At the GGA-PBE level, a (110)-oriented surface of Li2AgAl (space group F-43m) (thickness t = 6.6 Å) (remark: doubtful: it includes the strain energy of another functional's geometry) shows a specific surface energy of 0.9 J/m^2.

At the r²SCAN+rVV10 level, a two-dimensional (2D) nanosheet of yttrium monochloride (YCl) (space group R-3m) (thickness 1 layer) shows a mean density of states in a window of roughly ±0.2 eV centred on EF of 1.697 states/eV per atom.

According to DFT-LDA, a (11-20)-oriented surface of HgZnTe2 (space group R3m) (thickness t = 4.4 Å) has a computed band-gap energy of 1.6 eV.

At the MACE-MPA-0 (machine-learned potential) level, Co3Ag3Cu3InPd2 (space group P3m1) shows a cell volume per atom of 16 Å3/atom.

At the PW91 level, VNbMo2O10 (space group P4mm) (remark: doubtful) shows a mean density of states in a window of roughly ±0.4 eV centred on EF of 0.242 states/eV per atom and a spin polarisation in the vicinity of the Fermi level of -9.10 %.

According to DFT-LDA, SrCa2Hg3 (space group P-3m1) (remark: doubtful: it includes the strain energy of another functional's geometry) has an energy relative to the composition-weighted average of SrHg and CaHg in their Pm-3m forms of 13.76 meV/atom.

According to RPBE, a film, in (10-10) orientation, of tantalum hemicarbide (Ta2C) (thickness ≈ 8 Å) has a computed band-gap energy of 0.0 eV.

At the HSE06 hybrid DFT level, a (0001)-oriented surface of corundum-type indium oxide (space group R-3c) (thickness t = 9.7 Å) shows an IP of 7.6 eV. Measurements on In2O3 (Ia-3) find an ionisation energy of 8.15 eV.

At the vdW-DF level, LuFeGaO4 (space group Cm) shows a magnetization M of 0.6 μB/atom.

According to GGA-PBE, a neutral vacant N site (site 4 of 8) in InGaAl6N8 (space group Pm) (supercell of 32 atoms) (remark: doubtful: the moment doesn't fit the electron count, so bands are partly filled on this k-mesh) has a net μ_spin per cell of 0.519 μB and a maximum site-projected spin moment of 0.137 μB.

According to GGA-PBE, a neutral Ti-on-Si antisite in Ti2SiGe (space group Pmmm) (32-atom cell, from the pure elements) has an E_f of 0.7 eV.

At the GGA-PBEsol level, a (11-20)-oriented surface of NbSi3C4 (space group R3m) (thickness t = 6.3 Å) shows a specific surface energy of 2.3 J/m^2.

At the GGA-PBEsol level, L12 CuAu3 shows a cell volume per atom of 16 Å3/atom. When it is measured, the volume is 17.07 Å³/atom (diffraction).

According to LAK, the (10-10) surface of wurtzite MgO (space group P63mc) (14.3 Å film) has an IP of 5.7 eV. In the lab, MgO (Fm-3m) shows an ionisation energy of 6.7 eV (MIES).

According to GGA-PBE, a film, in (010) orientation, of YScInN3 (≈7-Å-thick layer with the outermost Y substituted by Ga, indices in the ordered crystal's lattice basis) has an IP of 4.6 eV.

At the MACE-MPA-0 (machine-learned potential) level, a neutral N interstitial defect in fcc ruthenium (27-atom supercell, elemental reference states) shows an E_f of 0.9 eV.